Calculated properties

[HSE06] IrBiAs (P21/c, No. 14): calculated least direct gap = 0.60 eV
[r2SCAN] ZrTi3As2 (I4/mmm): resistivity at 300 K of a square wire 8 nm wide in r2SCAN = 31.9 μΩ cm
[HSE06] SrCuScSe3 (Cmcm): volume = 22.8 Å³ per atom
[r²SCAN+rVV10, averaged at 300 K] Th2RuPdBi2 (P-4m2, No. 115): mean hole mass = 0.63 mₑ
[HSE06] Na3Hg6Sn4F23 (C2, No. 5): calculated least direct gap = 3.34 eV
[a learned potential, at 300 K with vibrations, on a structure that the potential relaxed and DFT didn't] KBaP (P-62m, No. 189): volume at 300 K with vibrations by a learned potential = 32.62 Å³ per atom
[r2SCAN] magnesium indium selenide (P-42m, No. 111): net moment = 0.00 μB per atom
[r2SCAN] NaIrSeS (P3m1): energy of formation = -0.79 eV per atom
[r2SCAN] barium titanate (I4cm, No. 108): density = 5.96 g/cm³, energy above competing phases = -39 meV/atom, cohesive energy = 6.46 eV/atom [measured: BaTiO3 (tetragonal, P4mm): density 6.02 g/cm³ (calculated from crystal structure)]
[r2SCAN] TiMoRe2 (Fm-3m, No. 225): share of sunlight that a flat surface absorbs = 36 %, plasmonic quality −ε1/ε2 at 633 nm = 0.04, reflectance at 633 nm = 59 %, transmittance of daylight through a film 10 nm thick = 16 %, contrast of the reflectance between polarisations at 633 nm = 0 points, mean ε2 of the transitions between bands from 800 to 2500 nm = 62.2
[HSE06 with spin-orbit coupling] YHTe (P-6m2): band gap with spin-orbit coupling in HSE06 = 2.11 eV, spin splitting at the valence edge in HSE06 = 0.000 meV, Rashba coefficient of the valence edge in HSE06 = 0.00 eV Å, spin splitting at the conduction edge in HSE06 = 6 meV, Rashba coefficient of the conduction edge in HSE06 = 0.14 eV Å, valley splitting of the valence edge in HSE06 = 0.000 meV
[r²SCAN, from the optical spectrum] ThCr2Si2-type SrPd2Sb2 (I4/mmm, No. 139): plasma energy of the free electrons = 5.17 eV
[r2SCAN] Li3Pb2 (P4/mmm, No. 123): energy of formation = -0.29 eV per atom
[PBEsol, with HSE06's band energies] NaLiTe (P4/nmm, No. 129), carriers: electrons: electron mobility from full matrix elements, along the best axis = 57 cm²/(V s), electron mobility in the basal plane, where the crystal is tetragonal, trigonal or hexagonal = 46 cm²/(V s), electron mobility along c, where the crystal is tetragonal, trigonal or hexagonal = 57 cm²/(V s), weighted electron mobility, the mobility times the density-of-states mass to the power 3/2 = 32 cm²/(V s), momentum relaxation time of electrons = 13 fs, size of the Seebeck coefficient with 10¹⁸ electrons per cm³, by that model = 440 μV/K
[Boltzmann equation in r²SCAN] KTa(BO3)2 (R-3, No. 148), temperature: 300: mean lattice thermal conductivity at 300 K by the Boltzmann equation in r2SCAN = 3.20 W/(m K)
[HSE06] Pb2SeBr2 (Pnma): calculated least direct gap = 2.36 eV
[r²SCAN, of the electrons alone, at long wavelengths] defect chalcopyrite mercury gallium telluride: birefringence = 0.034, refractive index = 3.167
[phonons alone in PBEsol, at 300 K] ordered Hf0.5Ti0.5Os (Fm-3m, No. 225): mean free path of electrons at 300 K = 76.2 nm
[r2SCAN] half-Heusler TiIrSb: density = 10.40 g/cm³, energy above competing phases = -234 meV/atom, cohesive energy = 5.72 eV/atom
[HSE06] Sr2ZnTeO6 (I4/m, No. 87): calculated least direct gap = 3.63 eV, density = 6.13 g/cm³, energy above competing phases = 26 meV/atom [measured: Sr2ZnTeO6 (C2/m): band gap 4.14 eV (powder, 298 K, diffuse reflectance)]
[r²SCAN, from the optical spectrum] LiMg3Pd4Sb4 (P-43m, No. 215): plasma energy of the free electrons = 6.21 eV
[r2SCAN] spinel Y2CdS4 (Fd-3m): hole mass in the heaviest direction = 1.09 mₑ, holes' distance to the next band at their edge = 0.00 eV, least vertical distance from the electrons' band to the next, near its edge = 1.10 eV, holes' least distance to the next band, among the states near their edge = 0.00 eV, distance from the electrons' edge to the other spin's = 0.00 eV, distance from the holes' edge to the other spin's = 0.00 eV
[r2SCAN] Ba2YTaO6 (I4/m): density = 7.05 g/cm³, energy above competing phases = -85 meV/atom, cohesive energy = 6.80 eV/atom
[r2SCAN] thallium perrhenate (P213, No. 198): net moment = 0.00 μB per atom
[a learned potential, Reuss's bound at 300 K, on a structure that the potential relaxed and DFT didn't] YCuAl (P-62m, No. 189): Reuss bulk modulus at 300 K by a learned potential = 79.6 GPa
[HSE06] SbPO4 (Cm): static permittivity = 12.9
[r2SCAN] K3Ba3AsP2 (P-62m, No. 189): static permittivity = 47.9
[r²SCAN+rVV10] LaPbSbTe (P4/mmm, No. 123): net moment = 0.00 μB per atom
[r2SCAN] Ag2Nb4O11 (R3c, No. 161): volume = 12.2 Å³ per atom [measured: Ag2Nb4O11 (Cc): volume 12.12 Å³/atom (diffraction)]
[r²SCAN+rVV10] PbPrCl5 (P-6m2, No. 187): energy of formation = -1.94 eV per atom
[r2SCAN] Sc2ZrNbN4 (P4/mmm, No. 123): volume = 11.3 Å³ per atom
[r²SCAN+rVV10] RbHg2PBr2 (P-4m2): holes' distance to the next band at their edge = 0.73 eV, electrons' least distance to the next band, among the states near their edge = 1.40 eV, holes' least distance to the next band, among the states near their edge = 0.33 eV, distance from the electrons' edge to the other spin's = 0.00 eV, distance from the holes' edge to the other spin's = 0.00 eV